How well do first-principles methods describe K3FeO3 (C2/m)?

Volume. Calculations give 17.7 Å³/atom with r2SCANh, 18.39 Å³/atom with PBE, 17.87 Å³/atom with r2SCAN+U, 17.35 Å³/atom with r2SCAN+rVV10 and 17.71 Å³/atom with r²SCAN. Measurements give 18.04 Å³/atom (diffraction).